[PBE] RuW2 (space group No. 164): cell volume per atom = 16 Å³/atom
[PBE] orthorhombic perovskite AlScO3, (001) biaxial strain, ε_∥ = +2.4%, ε_⊥ = 0 (remark: without LO-TO splitting): highest optical phonon frequency at Γ = 647 1/cm
[PET-OMAD-S (machine-learned potential)] InHg (space group No. 166), (0001) biaxial strain, ε_∥ = -2.25%, ε_⊥ = 0: E_strained − E_unstrained = 7.574 meV atom⁻¹, mean in-plane stress σ_∥ (positive = tensile) = -2.210 GPa
[MACE-MPA-0+D3(BJ) (machine-learned potential)] PdCuNa4F8 (space group No. 2), biaxially strained by +2.4% in the (001) plane: cell volume per atom = 13 Å³/atom
[PBE] WRb2Cl6 (space group No. 225), external pressure of 2 GPa: lattice parameter a = 9.794 Å, D_calc = 4.012 g/cm³, ⟨d_NN⟩ = 2.617 Å, minimum first-shell coordination distance d_min of Cl = 2.375 Å, first-shell Cl bond distance (max.) = 2.375 Å, dilatation ΔV/V = -11.47 %; vs experiment: WRb2Cl6 (K2PtCl6 type, Fm-3m) at ambient pressure: a = 10 Å (X-ray powder diffraction)
[PBE] Zn2HgCd3Te6 (space group No. 156), external pressure of 4.5 GPa: cell volume per atom = 31 Å³/atom
[r2SCAN] Sn2CdPb3S6 (space group No. 65), biaxially strained by -0.75% in the (100) plane: E_strained − E_unstrained = 1.436 meV atom⁻¹, mean in-plane stress σ_∥ (positive = tensile) = -1.146 GPa
[LDA] ZrTiInC (space group P-6m2) (remark: doubtful: it includes the strain energy of another functional's geometry): E_form = -0.8 eV atom⁻¹
[PBEsol] ε-FeSi (space group P213): cell volume per atom = 11 Å³/atom
[r2SCAN] K6Si2O7 (space group No. 14), +0.8% uniaxial strain parallel to [010]: cell volume per atom = 17 Å³/atom; vs experiment: unstrained K6Si2O7 (P21/c): volume = 17.05 Å³/atom (diffraction)
[PET-OMat-S (machine-learned potential)] AlCaLiAs2 (space group No. 47): minimum optical phonon frequency ω_min at the Γ point (imaginary modes negative) = 65.71 1/cm
[CHGNet 0.3.0 (machine-learned potential)] Si2CGe (space group P3m1): cell volume per atom = 15 Å³/atom
[r2SCAN] PdCoSi4 (space group P4/mmm) (remark: without LO-TO splitting): highest optical phonon frequency at Γ = 394 1/cm
[GFN1-xTB (tight binding)] GeSi8C3 (space group No. 8), uniaxial strain ∥ [001]: +2%, transverse dimensions constant: calculated bandgap = 0.0 eV
[PBE] Zn6SSe3Te2 (space group No. 156), external pressure of 4.5 GPa: cell volume per atom = 23 Å³/atom
[PBEsol] Al3NiPtMo (space group No. 38): average DOS within approximately ±0.2 eV of the Fermi level = 0.686 states/eV per atom
[PBE+D3(BJ)] ScAlSe2Te (space group R3m): CBM effective mass = 0.43 m_e
[LDA+SOC] ReTaS2Te2 (space group No. 156): average DOS within approximately ±0.2 eV of the Fermi level = 0.789 states/eV per atom
[PBE] AlN, biaxially strained by -1.5% in the (0001) plane: cell volume per atom = 10 Å³/atom; vs experiment: unstrained AlN (P63mc): volume = 10.43 Å³/atom (diffraction)
[PBE] ordered Ba0.5Ca0.5F2 (space group No. 166), biaxially strained by +0.75% in the (11-20) plane: calculated E_g^dir = 6.367 eV
[LDA] TaSi (space group Cmmm), on the lattice of ZrSi: average DOS within approximately ±0.2 eV of the Fermi level = 0.532 states/eV per atom, average band velocity magnitude at E_F = 7.279 10⁵ m/s
[PBE0@PBE] CdZnTe2 (space group P-4m2): calculated E_g^dir = 2.399 eV
[PBE] LuGa3O6 (space group No. 146) (remark: doubtful): hole effective mass (harmonic mean over directions) = 2.529 m_e
[PBEsol] MgH2SeO5 (space group No. 15), with the lattice vectors of MgH2SO5: ⟨d_NN⟩ = 1.453 Å, average Se-site bond length (4 nearest neighbors) = 1.645 Å